Simulation summary

rVV10 gives GaPSe4 (P-42c) a volume per atom of 28 Å3/atom. PET-OMat-S (machine-learned potential) predicts that Fe4Al3GaGe4 (I4mm) has a volume per atom of 14 Å3/atom. GGA-PBEsol predicts that Ag2Hf2NbPO10 (C2, no. 5) has a volume per atom of 14 Å3/atom. PET-MAD-S 1.6 (machine-learned potential) gives HfZr3V4Ge4 (I4mm) a volume per atom of 17 Å3/atom. N12 gives Cs2YbCl4 (I4/mmm, no. 139) (under an applied pressure of 1.5 GPa) a volume per atom of 32 Å3/atom. rVV10 gives Zr2SnAsTe2 (P-4m2, no. 115) a volume per atom of 24 Å3/atom. AM05 predicts that CaRhO6Br (P312, no. 149) has a volume per atom of 12 Å3/atom. r²SCAN gives Ba2GeO4 (I4/mmm, no. 139) (+2% [001] uniaxial strain) a volume per atom of 15 Å3/atom. HSE predicts that YAsTe (P4/nmm, no. 129) has a volume per atom of 25 Å3/atom. r2SCAN+D3(BJ) gives In3GaSe4 (R3m, no. 160) a volume per atom of 28 Å3/atom. r2SCAN+SOC gives SrPt2Cu3 (P6/mmm) a volume per atom of 17 Å3/atom. WC predicts that Tl3TeBr (C2/m) (+1.5% biaxial strain in the (100) plane) has a volume per atom of 35 Å3/atom. GGA-PBEsol gives Zn2Ga2O5 (R3m, no. 160) a volume per atom of 11 Å3/atom. r2SCAN+SOC gives Ti6Mo3WAl2 (I4mm, no. 107) a volume per atom of 16 Å3/atom. vdW-DF-cx predicts that HfNbMo3 (R3m, no. 160) has a volume per atom of 17 Å3/atom. GGA-PBEsol predicts that CaAg2GeS4 (I222) (+1.5% uniaxial strain along [100]) has a volume per atom of 21 Å3/atom. PBEsol+SOC predicts that Hg3BiClI2 (Pm, no. 6) has a volume per atom of 36 Å3/atom. r²SCAN gives Li2Sn2BrCl5 (P1) a volume per atom of 26 Å3/atom. LDA gives MgZrAuAg (F-43m, no. 216) a volume per atom of 18 Å3/atom. SOGGA11 gives RuSi4P4 (P1) a volume per atom of 17 Å3/atom. PET-OMAD-S+D3(BJ) (machine-learned potential) predicts that LiPbSb (P4/nmm, no. 129) has a volume per atom of 24 Å3/atom. GGA-PBEsol gives Pd3AgAu2O6 (P2/m, no. 10) a volume per atom of 13 Å3/atom. SCAN gives MgYAu2 (P4/mmm, no. 123) a volume per atom of 20 Å3/atom. LDA gives RuAl (P42/mmc, no. 131) a volume per atom of 14 Å3/atom. Experiment gives RuAl (Pm-3m) a volume of 13.39 Å³/atom (diffraction).